Calculated properties

## Ta3NbW2Ru2 (space group Pmm2), neutral Ta vacancy (site 2 of 3), 32-atom cell
optB88-vdW results
density of states within about 0.4 eV of the Fermi energy: 0.612 states/eV per atom

## intermetallic Mn<sub>2</sub>Fe<sub>2</sub>Ni<sub>3</sub> (space group I4mm, No. 107), Cu<sub>Ni</sub> center (next to 4 Mn and 8 Ni), 6.67% Cu
PBEsol results
remark: doubtful
cell parameter a: 2.445 Å
unit-cell parameter c: 24.60 Å
average distance from the dopant site to its 12 nearest neighbors: 2.489 Å
lattice volume change on a per-atom basis: 0.873 %

## intermetallic Ti<sub>4</sub>RhPd (space group P4/mmm, No. 123), Vac<sub>Rh</sub><sup>0</sup> center, 54-atom cell
vdW-DF2 results
density of states within about 0.4 eV of the Fermi energy: 0.784 states/eV per atom

## α-Cu3V2O8 (space group P-1)
PBEsol results
theoretical E<sub>g</sub>: 0.00 eV
experiment: band gap 2.18 eV (powder, diffuse reflectance)

## NbSn<sub>2</sub>S<sub>6</sub> (niobium tin sulfide) (space group P-31m, No. 162), freestanding sheet, 3 layers
rVV10 results
remark: doubtful: the cells may differ in a second way, such as a distortion that only some of them made, so their differences needn't come from the stated change
work function φ: 6.19 eV

## Ba2NH (space group P-3m1), (11-20) surface, 5.8 Å film
SCAN results
VBM depth below vacuum: 1.89 eV

## MgSnFeF<sub>6</sub> (magnesium tin iron fluoride) (space group C2, No. 5), (1 0 0) face, 7.9 Å film
PBEsol results
VBM depth below vacuum: 3.89 eV

## intermetallic Ni<sub>6</sub>Mn<sub>5</sub>Fe (space group C2/m, No. 12)
HSE06 results
density of states within about 0.4 eV of the Fermi energy: 0.305 states/eV per atom
spin polarization near the Fermi level: -30.02 %
maximum local spin moment: 3.770 Bohr magnetons

## Fr<sub>2</sub>TaCl<sub>6</sub> (francium tantalum chloride) (space group Fm-3m, No. 225), (1 1 1) face, 18.0 Å film
HSEsol results
work function φ: 3.08 eV

## Ta5W4Mo (space group P4/mmm)
r2SCAN results
density of states within about 0.4 eV of the Fermi energy: 0.740 states/eV per atom

## Al<sub>6</sub>C<sub>3</sub>N<sub>2</sub> (space group R-3m, No. 166)
PBE0 results
remark: doubtful
theoretical widest band gap in the vicinity of the Fermi level: 1.154 eV

## InS<sub>2</sub> (indium sulfide) (space group C2/m, No. 12)
HSE06+D3(BJ) results
theoretical E<sub>g</sub>: 1.70 eV

## TiNi<sub>2</sub>Si<sub>3</sub> (titanium nickel silicide) (space group I4/mmm, No. 139), (1 0 1) face, 3.7 Å film
HSE06 results
density of states within about 0.2 eV of the Fermi energy: 0.375 states/eV per atom

## Pt<sub>3</sub>Bi<sub>2</sub>Se<sub>2</sub> (platinum bismuth selenide) (space group I2<sub>1</sub>3, No. 199), Pb<sub>Pt</sub> center, 1 in 12
AM05 results
remark: doubtful: it includes the strain energy of another functional's geometry
substitution energy: 1.47 eV

## Ti<sub>3</sub>CuAg<sub>2</sub>S<sub>8</sub> (titanium copper silver sulfide) (space group R-3m, No. 166)
HISS+SOC results
average volume per atom: 19.4 Å³/atom

## TaMoSe4, Cl substituting for Se (next to 3 Ta) in a sheet, 1 in 24
HSE06 results
remark: doubtful: it includes the strain energy of another functional's geometry
substitution energy: -0.39 eV

## Cs<sub>2</sub>TeCl<sub>4</sub>Br<sub>2</sub>(1 0 0) (space group I4/mmm, No. 139), 15.1 Å film
PBEsol+D3(BJ) results
remark: doubtful: it includes the strain energy of another functional's geometry
surface energy: 0.22 J/m²

## HfSeTe (space group P3m1), As substituting for Se (site 1 of 4), 1 in 16
rVV10 results
density of states within about 0.4 eV of the Fermi energy: 0.227 states/eV per atom

## ZrPdIn2 (space group P4/mmm), (110) surface, 9.1 Å film
PBEsol results
work function φ: 4.20 eV

## WOs2Sn (space group P4/mmm)
PBEsol results
density of states within about 0.4 eV of the Fermi energy: 0.718 states/eV per atom

## CaMgTi2O6 (space group R3), Ga substituting for Mg, 1 in 4
PBEsol+U results
M<sub>tot</sub> per cell: 1 Bohr magnetons
maximum local spin moment: 0.171 Bohr magnetons

## NiCuC4N4, neutral C vacancy in a sheet, 20-atom cell
PBEsol+DMFT results
largest long-lived d-shell local moment in the paramagnetic state: 0.604 Bohr magnetons
max. instantaneous d moment: 0.812 Bohr magnetons

## YLuTa<sub>2</sub>O<sub>8</sub> (yttrium lutetium tantalum oxide) (space group C2, No. 5)
HSE06@PBE results
theoretical widest band gap in the vicinity of the Fermi level: 6.009 eV
theoretical occupied-unoccupied gap: 6.009 eV

## intermetallic Sc<sub>2</sub>FeAg(1 1 0) (space group P4/mmm, No. 123), 8.8 Å film
HSE06 results
remark: doubtful
work function φ: 3.71 eV

## BeHg<sub>3</sub>Te<sub>4</sub> (beryllium mercury telluride) (space group Amm2, No. 38), Bi<sub>Te</sub> center (next to 1 Be and 3 Hg), 1 in 16
r2SCAN results
cell parameter a: 4.467 Å
b-axis lattice constant: 8.932 Å
unit-cell parameter c: 12.84 Å
average distance from the dopant site to its 4 nearest neighbors: 2.762 Å
lattice volume change on a per-atom basis: 0.104 %

## Ru2PtNiAl4 (space group P4mm), (110) surface, 8.5 Å film
HSE06 results
remark: doubtful
density of states within about 0.2 eV of the Fermi energy: 0.234 states/eV per atom

## Nb<sub>4</sub>B<sub>2</sub>SnAs(11-20) (space group P-6m2, No. 187), 6.6 Å film
r2SCAN results
work function φ: 4.01 eV

## La3RhAl3Sn2 (space group P-62m)
rev-vdW-DF2 results
density of states within about 0.2 eV of the Fermi energy: 0.373 states/eV per atom

## Sc<sub>2</sub>Co<sub>2</sub>Si (scandium cobalt silicide) (space group Immm, No. 71), (1 0 0) face, 3.8 Å film
HISS results
remark: doubtful: it includes the strain energy of another functional's geometry
surface energy: 1.81 J/m²

## MgCuP (magnesium copper phosphide) (space group P-62m, No. 189)
r2SCAN results
formation enthalpy: -0.50 eV per atom

## Mg2ZnO3 (space group Cmc21)
LDA results
formation enthalpy: -2.56 eV per atom

## ordered MgS<sub>0.8</sub>Se<sub>0.2</sub>(1 0 0) (space group I4/mmm, No. 139), 7.4 Å film
HSE06 results
theoretical E<sub>g</sub>: 2.08 eV